Compound & Space group & System & Theory & Remark & Result & experiment \\
\hline
CaTi2Ga4 & I4/mmm & - & PBEsol & - & bulk resistivity at room temperature 39 μΩ·cm & - \\
SrO & P63mc & in the BaO lattice & CAM-B3LYP & - & computed band gap Eg 6.4 eV & unstrained SrO (Fm-3m): band gap 5.8 eV \\
Sc2PdAg & Fm-3m & - & PBEsol & - & computed band gap Eg 0.0 eV & - \\
LiZn2InSe4 & I-42m & - & MACE-MPA-0 (machine-learned potential) & without LO-TO splitting & highest-frequency Γ mode without LO–TO splitting 379 cm^-1 & - \\
ZrSi7 & Fm-3m & - & GAM & - & enthalpy of formation -0.5 eV per atom & - \\
Ti2PdNi3Al2 & P-4m2 & [001], [100] shear strain component = +4.5% & LDA & - & DOS within ~0.2 eV of EF 0.783 states/eV per atom & - \\
SrCuGa & P4/nmm & - & PBEsol & - & c33 49.27 GPa; c44 16.90 GPa; intraband plasma frequency ωp (isotropic average) 4.146 eV; Drude plasma frequency for light polarized in the basal plane 4.798 eV; bare c-axis plasma frequency ωp,c 2.350 eV; orientationally averaged ρλ figure of merit 14.29 10⁻¹⁶ Ω m² & - \\
Zr2MoAu & Fm-3m & - & MACE-MPA-0 (machine-learned potential) & - & Hill shear modulus 52.68 GPa; VRH Young's modulus 143.0 GPa; c11 210.7 GPa; c12 145.7 GPa; c44 72.81 GPa; ν_VRH 0.358 & - \\
BaAl2O4 & P6322 & under uniaxial strain of +3% in the [0001] direction & PBEsol & - & strain energy Es 7.522 meV/atom; axial stress under uniaxial loading (tensile positive) 5.595 GPa & - \\
Sr2TaNbO7 & Cm & ε_biax = -4.5% in the (001) plane & r²SCAN & - & cell volume per atom 17 Å³/atom & - \\
BaSrPd2Zn2 & P-3m1 & - & MS-B86bl & - & enthalpy of formation -0.5 eV per atom & - \\
HfMo2NbN4 & Pmm2 & - & LDA & doubtful: the average over energy may be far from the value at the Fermi level itself, and can even change the other way & DOS within ~0.2 eV of EF 0.302 states/eV per atom & - \\
Cs5H3F2 & C2/m & ε_biax = -2.4% in the (001) plane & LDA & - & computed band gap Eg 2.5 eV & - \\
Y6InBiO2 & Fm-3m & +0.5% uniaxial strain along [110] & PET-OMAD-S (machine-learned potential) & - & cell volume per atom 21 Å³/atom & - \\
YCd2AsO6 & R3 & - & HSE06 & - & computed direct band gap 3.547 eV & - \\
LaPd2Al & P63/mmc & - & AM05 & - & enthalpy of formation -0.8 eV per atom & - \\
IrAg3 & Pm-3m & - & r²SCAN-L & - & cell volume per atom 17 Å³/atom & - \\
TiCo2Al2 & I4/mmm & - & r²SCAN & - & DOS within ~0.4 eV of EF 0.832 states/eV per atom; degree of spin polarisation around EF -38.01 %; largest local magnetic moment (spin contribution) 1.744 μB & - \\
InAl2Sb3 & Imm2 & - & PBEsol & - & polycrystalline longitudinal elastic wave velocity vl 4.211 km/s; speed of sound (shear waves, polycrystal) 2.333 km/s; Debye temperature derived from elastic moduli 246.4 K & - \\
AcCuF6 & C2/m & pressurized to 2.5 GPa & PBEsol & - & magnetic moment per atom 0.0 μB per atom & - \\
Li2CdSiS3Te & Cm & - & HSE06 & - & computed band gap Eg 2.6 eV & - \\
Mo5Al & P2/m & - & SCAN+rVV10 & - & cell volume per atom 15 Å³/atom & - \\
α-TeO2 & P41212 & -2% biaxial strain in the (110) plane & PBEsol & without LO-TO splitting & highest-frequency Γ mode without LO–TO splitting 720 cm^-1 & unstrained TeO2 (alpha-TeO2 tetragonal, P41212): highest zone-centre phonon 784 cm⁻¹ (single crystal, polarized Raman) \\
Hg6STe5 & C222 & - & Stillinger-Weber (force field) & - & bulk modulus K 46 GPa & - \\